DFT results

Compound & Space group & System & Theory & Remark & Result & measured \\
\hline
monoclinic C₄H₁₂Ag₂N₄O₈Pt & P2₁/c, monoclinic & - & HSE06+D3 & - & a-axis lattice constant 3.692 Å; length of lattice vector b 9.007 Å; unit-cell edge length c 20.23 Å; mass density 3.304 g cm⁻³; nearest-neighbor distance averaged over all atoms 1.208 Å; β angle of the conventional unit cell 101.9 degrees & - \\
CdHgSe2 & P4/mmm & at 1 GPa & r²SCAN & - & a-axis lattice constant 3.998 Å; unit-cell edge length c 17.37 Å; mass density 8.448 g cm⁻³; nearest-neighbor distance averaged over all atoms 2.825 Å; d_min(Cd–first shell) 2.817 Å; longest Cd bond length in the first coordination shell 2.842 Å & - \\
orthorhombic Ca₃SiO & Imma, orthorhombic & uniaxial [010] strain of -0.5% & HSE06 & - & a-axis lattice constant 6.658 Å; length of lattice vector b 9.366 Å; unit-cell edge length c 6.685 Å; mass density 2.618 g cm⁻³; nearest-neighbor distance averaged over all atoms 2.507 Å; d_min(Si–first shell) 3.093 Å & Ca3SiO (Imma): a = 6.668, b = 9.43, c = 6.668 Å (single crystal, 295 K, single-crystal XRD, on the paper's own axes) \\
cubic W₃Pb & Pm3̄n, cubic & (111) biaxial strain, ε = +1% & r²SCAN & - & a-axis lattice constant 5.190 Å; mass density 18.03 g cm⁻³; nearest-neighbor distance averaged over all atoms 2.670 Å; d_min(Pb–first shell) 2.893 Å; longest Pb bond length in the first coordination shell 2.909 Å; lattice strain Δd/d0 of the (111) planes -1.186 % & - \\
rhombohedral Ti₅Al₂C₃ & R3̄m, rhombohedral & (112̄0) biaxial strain, ε = -2% & r²SCAN & - & a-axis lattice constant 3.025 Å; unit-cell edge length c 47.55 Å; mass density 4.293 g cm⁻³; nearest-neighbor distance averaged over all atoms 2.221 Å; d_min(Ti–first shell) 2.043 Å; longest Ti bond length in the first coordination shell 2.185 Å & unstrained Ti5Al2C3 (R-3m): a = 3.064, c = 48.23 Å (powder, X-ray diffraction) \\
triclinic C₃₂H₂₂CuN₈O₄S₄ & P1, triclinic & 4 GPa & rVV10 & - & a-axis lattice constant 6.207 Å; length of lattice vector b 10.04 Å; unit-cell edge length c 11.39 Å; mass density 1.914 g cm⁻³; nearest-neighbor distance averaged over all atoms 1.204 Å; d_min(S–first shell) 1.726 Å & C32H22CuN8O4S4 (P1): a = 6.966, b = 10.574, c = 12.026 Å (single crystal, 293 K, single-crystal X-ray diffraction, on the paper's own axes) \\
ThMn12-type Be₁₂Ti & - & - & r²SCAN & - & a-axis lattice constant 7.325 Å; unit-cell edge length c 4.153 Å; mass density 2.325 g cm⁻³; nearest-neighbor distance averaged over all atoms 2.159 Å & a = 7.35 Å (Mn12Th type), density = 2.25 g/cm³ (D2b) \\
TiTaO4 & P2/c & - & r²SCAN & - & a-axis lattice constant 4.708 Å; length of lattice vector b 5.658 Å; unit-cell edge length c 5.062 Å; mass density 7.213 g cm⁻³; nearest-neighbor distance averaged over all atoms 1.954 Å; β angle of the conventional unit cell 91.11 degrees & - \\
rhombohedral Hf₂Nb₂WC₅ & R3m, rhombohedral & (0001) biaxial strain, ε = -0.8% & r²SCAN & - & a-axis lattice constant 3.169 Å; unit-cell edge length c 39.24 Å; mass density 11.49 g cm⁻³; nearest-neighbor distance averaged over all atoms 2.236 Å; d_min(C–first shell) 2.195 Å; longest C bond length in the first coordination shell 2.293 Å & - \\
orthorhombic BaCaMg₄Bi₄ & Cmmm, orthorhombic & - & HSE06 & - & a-axis lattice constant 6.456 Å; length of lattice vector b 14.93 Å; unit-cell edge length c 6.441 Å; mass density 5.939 g cm⁻³; nearest-neighbor distance averaged over all atoms 3.104 Å & - \\
monoclinic LaTlInBiSe₄ & P2/m, monoclinic & - & r²SCAN & - & a-axis lattice constant 7.514 Å; length of lattice vector b 4.331 Å; unit-cell edge length c 8.039 Å; mass density 6.565 g cm⁻³; nearest-neighbor distance averaged over all atoms 3.064 Å; β angle of the conventional unit cell 108.1 degrees & - \\
CdMg3Te4 & Pmm2 & - & HSE06 & - & a-axis lattice constant 4.590 Å; length of lattice vector b 9.170 Å; unit-cell edge length c 6.481 Å; mass density 4.236 g cm⁻³; nearest-neighbor distance averaged over all atoms 2.801 Å & - \\
rhombohedral In₂Ga₃NSb₄ & R3m, rhombohedral & - & r²SCAN & - & a-axis lattice constant 4.278 Å; unit-cell edge length c 52.81 Å; mass density 5.592 g cm⁻³; nearest-neighbor distance averaged over all atoms 2.517 Å & - \\
trigonal HfTi₅C₄ & P3m1, trigonal & - & r²SCAN & - & a-axis lattice constant 3.102 Å; unit-cell edge length c 15.32 Å; mass density 6.060 g cm⁻³; nearest-neighbor distance averaged over all atoms 2.116 Å & - \\
AgCuAl2S4 & I-42m & +1% biaxial strain in the (001) plane & HSE06 & - & a-axis lattice constant 5.347 Å; unit-cell edge length c 11.21 Å; mass density 3.666 g cm⁻³; nearest-neighbor distance averaged over all atoms 2.320 Å; d_min(Al–first shell) 2.282 Å; longest Al bond length in the first coordination shell 2.282 Å & - \\
tetragonal Mn₂Co₂Pd₂GaAl & P4̄m2, tetragonal & - & r²SCAN & - & a-axis lattice constant 4.205 Å; unit-cell edge length c 5.981 Å; mass density 8.436 g cm⁻³; nearest-neighbor distance averaged over all atoms 2.576 Å & - \\
trigonal Al₃PAsSb & P3m1, trigonal & - & GGA-PBEsol & - & a-axis lattice constant 4.077 Å; unit-cell edge length c 10.03 Å; mass density 3.551 g cm⁻³; nearest-neighbor distance averaged over all atoms 2.454 Å & - \\
hexagonal YGe₂ & P6/mmm, hexagonal & - & r²SCAN & - & a-axis lattice constant 4.369 Å; unit-cell edge length c 3.913 Å; mass density 6.011 g cm⁻³; nearest-neighbor distance averaged over all atoms 2.746 Å; minimum nearest-neighbour distance for Y 3.192 Å & a = 3.935, c = 4.139 Å (AlB2 type) \\
rhombohedral TiIn₂AlO₆ & R3, rhombohedral & (0001) biaxial strain, ε = +1% & r²SCAN & - & a-axis lattice constant 5.307 Å; unit-cell edge length c 13.60 Å; mass density 6.013 g cm⁻³; nearest-neighbor distance averaged over all atoms 1.987 Å; d_min(In–first shell) 2.134 Å; longest In bond length in the first coordination shell 2.318 Å & - \\
trigonal W₂TiMoS₈ & P3m1, trigonal & (0001) biaxial strain, ε = -1.6% & r2SCAN+rVV10 & - & a-axis lattice constant 3.157 Å; unit-cell edge length c 24.87 Å; mass density 5.940 g cm⁻³; nearest-neighbor distance averaged over all atoms 2.399 Å; d_min(W–first shell) 2.404 Å; longest W bond length in the first coordination shell 2.405 Å & - \\
orthorhombic Ni₂CuIn₅ & Imm2, orthorhombic & 12 GPa & r²SCAN & doubtful: the k-mesh, or the interpolation on it, may be too coarse & a-axis lattice constant 2.986 Å; length of lattice vector b 4.164 Å & - \\
trigonal WMoAs₂Br₂ & P3m1, trigonal & (0001) biaxial strain, ε = +1% & r2SCAN+D3(BJ) & - & a-axis lattice constant 3.312 Å; unit-cell edge length c 13.12 Å; mass density 7.855 g cm⁻³; nearest-neighbor distance averaged over all atoms 2.570 Å; d_min(Mo–first shell) 2.560 Å; longest Mo bond length in the first coordination shell 2.590 Å & - \\
orthorhombic C₆H₂Br₂N₂O & P2₁2₁2₁, orthorhombic & 3 GPa & r2SCAN+D3(BJ) & - & a-axis lattice constant 3.753 Å; length of lattice vector b 6.317 Å; unit-cell edge length c 26.40 Å; mass density 2.949 g cm⁻³; nearest-neighbor distance averaged over all atoms 1.338 Å; d_min(N–first shell) 1.315 Å & C6H2Br2N2O (P212121): a = 4.098, b = 6.553, c = 26.857 Å (200 K, diffraction, on the paper's own axes) \\
hexagonal strontium tin oxide & P6₃mc, hexagonal & 15 GPa & r²SCAN & - & a-axis lattice constant 5.401 Å; unit-cell edge length c 5.270 Å; mass density 6.344 g cm⁻³; nearest-neighbor distance averaged over all atoms 2.145 Å; average of the 6 shortest interatomic distances from the Sn site 2.041 Å & SrSnO3 (orthorhombic, Pnma) at ambient pressure: density = 6.56 g/cm³ (powder, X-ray density) \\
YScInN3 & Imm2 & -0.75% uniaxial strain along [001] & GGA-PBEsol & - & a-axis lattice constant 3.313 Å; length of lattice vector b 4.707 Å; unit-cell edge length c 9.749 Å; mass density 6.350 g cm⁻³; nearest-neighbor distance averaged over all atoms 2.280 Å; d_min(Sc–first shell) 2.241 Å & - \\
chalcopyrite CuGaS2 & I-42d & -1.2% biaxial strain in the (110) plane & HSE06 & - & a-axis lattice constant 5.350 Å; unit-cell edge length c 10.41 Å; mass density 4.403 g cm⁻³; nearest-neighbor distance averaged over all atoms 2.285 Å; d_min(S–first shell) 2.278 Å; longest S bond length in the first coordination shell 2.315 Å & unstrained CuGaS2 (chalcopyrite, I-42d): a = 5.35, c = 10.46 Å (298 K), density = 4.38 g/cm³ (298 K) \\
tetragonal UNi₂B₂C & I4/mmm, tetragonal & uniaxial [110] strain of +0.75% & GGA-PBEsol & - & a-axis lattice constant 3.457 Å; unit-cell edge length c 10.43 Å; mass density 10.36 g cm⁻³; nearest-neighbor distance averaged over all atoms 1.843 Å; d_min(Ni–first shell) 2.049 Å; longest Ni bond length in the first coordination shell 2.049 Å & - \\
triclinic ZrSnPt₂Se₈ & P1, triclinic & - & r2SCAN+rVV10 & - & a-axis lattice constant 7.108 Å; length of lattice vector b 7.115 Å; unit-cell edge length c 13.22 Å; mass density 7.109 g cm⁻³; nearest-neighbor distance averaged over all atoms 2.556 Å; d_min(Zr–first shell) 2.598 Å & - \\
SeS & P1 & +2% biaxial strain in the (001) plane & HSE06+D3 & - & a-axis lattice constant 4.692 Å; length of lattice vector b 4.748 Å; unit-cell edge length c 9.214 Å; mass density 3.061 g cm⁻³; nearest-neighbor distance averaged over all atoms 2.144 Å; d_min(S–first shell) 2.031 Å & unstrained SeS (phase not stated): density = 3.2 g/cm³ \\
HfO2 & Pca21 & - & r²SCAN & - & a-axis lattice constant 5.222 Å; length of lattice vector b 5.008 Å; unit-cell edge length c 5.037 Å; mass density 10.61 g cm⁻³; nearest-neighbor distance averaged over all atoms 2.053 Å & HfO2 (phase not stated): density = 10.108 g/cm³ (X-ray diffraction) \\
monoclinic C₂H₆N₄Se₂ & P2₁/c, monoclinic & 1.5 GPa & HSE06+D3 & - & a-axis lattice constant 6.259 Å; length of lattice vector b 4.548 Å; unit-cell edge length c 11.65 Å; mass density 2.736 g cm⁻³; nearest-neighbor distance averaged over all atoms 1.181 Å; d_min(H–first shell) 1.021 Å & - \\
Sn2SO5 & P-421c & - & HSE06 & - & a-axis lattice constant 11.18 Å; unit-cell edge length c 8.982 Å; mass density 4.133 g cm⁻³; nearest-neighbor distance averaged over all atoms 1.728 Å & a = 10.93, c = 8.931 Å (tetragonal, X-ray diffraction), density = 4.35 g/cm³ (calculated from X-ray cell) \\